At the PBE+rVV10L level, a neutral missing Ga atom (site 4 of 4) in Ga$_{4}$Se$_{3}$S (P3m1, #156) (32-site supercell) (remark: doubtful: the moment doesn't fit the electron count, so bands are partly filled on this k-mesh) shows a net μ$_{spin}$ per cell of 0.556 μB and a largest single-site spin moment (m$_{max}$) of 0.042 μB.

According to GGA-PBEsol, the (110) facet of Ni$_{3}$Sn$_{2}$Bi$_{2}$ (C2/m, #12) (film 11.6 angstroms in thickness) has a D(E) averaged from about 0.2 eV below to about 0.2 eV above E$_{F}$ of 0.481 states/eV per atom.

At the HSE06@PBE level, SiGe (P1, #1) shows a calculated largest spacing between adjacent energy levels near the Fermi level of 1.123 eV and a calculated energy gap between occupied and unoccupied states of 1.123 eV. Measurements on Si0.5Ge0.5 (alloy, amorphous) find an optical gap of 1.45 eV (film, hydrogenated a-Si,Ge:H, about 50 at.% Ge, glow discharge, Tauc plot).

According to GGA-PBE, the (11$\bar{2}$0) facet of CdHgSSe (R3m, #160) (film 6.4 angstroms in thickness) has a conduction band minimum below the vacuum level of 4.35 eV.

At the GGA-PBEsol level, Fe3Ni (Fm-3m) shows a D(E) averaged from about 0.4 eV below to about 0.4 eV above E$_{F}$ of 1.131 states/eV per atom, a spin polarization P close to the Fermi level of -52.06 %, a G$_{VRH}$ of 79.61 GPa, an aggregate Young's modulus Y (VRH) of 211.4 GPa, a largest single-site spin moment (m$_{max}$) of 2.636 μB and a Poisson's ratio (Voigt–Reuss–Hill average) of 0.328.

According to SevenNet-0 (machine-learned potential), a neutral missing Al atom (3-fold site) in ScAl$_{3}$C$_{3}$ (P6$_{3}$/mmc, #194) (supercell size: 42 atoms, reference: pure elements) has a defect formation energy of 4.97 eV.

At the r2SCAN+rVV10 level, GeBiSb$_{3}$Se$_{7}$ (P3m1, #156) shows a calculated largest spacing between adjacent energy levels near the Fermi level of 0.316 eV and a calculated energy gap between occupied and unoccupied states of 0.316 eV.

According to r²SCAN, V substituting for Cr (6-fold site) in Cr2F5 (C2/c) (1 in 8) has a net μ$_{spin}$ per cell of 27 μB and a largest single-site spin moment (m$_{max}$) of 3.707 μB.

According to PBEsol+D3, the (100) facet of theta-alumina (C2/m, #12) (film 11.6 angstroms in thickness) has an ionization energy of 7.06 eV.

At the r2SCAN+rVV10 level, ThFe$_{4}$Al$_{8}$ (C2/m, #12) shows a D(E) averaged from about 0.4 eV below to about 0.4 eV above E$_{F}$ of 0.512 states/eV per atom, a spin polarization P close to the Fermi level of -36.01 % and a largest single-site spin moment (m$_{max}$) of 2.015 μB. Experimentally, ThFe4Al8 (I4/mmm) has an ordered moment of 1 μB (powder, for Fe, 1.5 K, neutron diffraction).

At the GGA-PBE level, the (110) facet of TiNb$_{2}$CN$_{2}$ (I4mm, #107) (film 4.4 angstroms in thickness) shows a work function of 3.15 eV.

According to GGA-PBEsol, N-site P in rock-salt zirconium nitride (Fm$\bar{3}$m, #225) (P doping level: 25%) has a D(E) averaged from about 0.4 eV below to about 0.4 eV above E$_{F}$ of 0.379 states/eV per atom.

According to PBEsol+D3(BJ), a neutral missing Ga atom (site 1 of 2) in In$_{2}$GaN$_{3}$ (P3m1, #156) (36-site supercell) (remark: doubtful: the moment doesn't fit the electron count, so bands are partly filled on this k-mesh) has a net μ$_{spin}$ per cell of 2.75 μB and a largest single-site spin moment (m$_{max}$) of 0.235 μB.

At the revPBE+D3 level, α-tin monoxide (P4/nmm, #129) shows a D(E) averaged from about 0.2 eV below to about 0.2 eV above E$_{F}$ of 0.038 states/eV per atom.

According to HSEsol, an atomically thin sheet of As$_{4}$SeS$_{5}$ (remark: doubtful: it includes the strain energy of another functional's geometry) has a mixing enthalpy ΔH$_{mix}$ with respect to As$_{2}$Se$_{3}$ and As$_{2}$S$_{3}$ in the same 2D structure of -4.871 meV per atom.

At the DFT-LDA level, PI$_{3}$ (phosphorus triiodide) (R$\bar{3}$, #148) shows an E$_{form}$ of -0.45 eV atom⁻¹. Measurements on PI3 (P63) find a formation enthalpy of -10.9 kcal/mol (298 K, relative to white phosphorus).

At the rev-vdW-DF2 level, a neutral missing S atom (site 3 of 4) in HfSnS$_{4}$ (P3m1, #156) (24-site supercell) (remark: doubtful: the moment doesn't fit the electron count, so bands are partly filled on this k-mesh) shows a net μ$_{spin}$ per cell of 1.138 μB and a largest single-site spin moment (m$_{max}$) of 0.169 μB.

According to rev-vdW-DF2, a neutral missing Mo atom (site 2 of 4) in MoSTe (P3m1, #156) (36-site supercell) has a mean outward NN displacement Δr around the defect of -0.006 angstrom and a max. displacement of host atoms of 0.193 angstrom.

According to GGA-PBEsol, Al$_{6}$PSb$_{5}$ (Pm, #6) has a directionally averaged hole effective mass (harmonic mean) of 0.192 m_e.

According to GGA-PBEsol, the (11-20) surface of Al2NP (P3m1) (3.5 Å film) has an ionization energy of 5.77 eV.

According to GGA-PBE, the (11$\bar{2}$0) facet of In$_{2}$AsSb (P3m1, #156) (film 4.5 angstroms in thickness) has a surface energy per unit area of 0.28 J/m2.

At the vdW-DF2 level, the (001) surface of Mg2AgCuAs2 (P-4m2) (6.6 Å film) (remark: doubtful) shows a D(E) averaged from about 0.2 eV below to about 0.2 eV above E$_{F}$ of 0.075 states/eV per atom.

According to GGA-PBE, C-site B (site 3 of 3) in moissanite-6H (silicon carbide) (substituted fraction x = 1/24) has a substitution energy E$_{sub}$ of 2.06 eV.

According to GGA-PBEsol, the (100) facet of CoNiSi$_{4}$ (P4/nmm, #129) (film 7.5 angstroms in thickness) has a work function of 5.03 eV.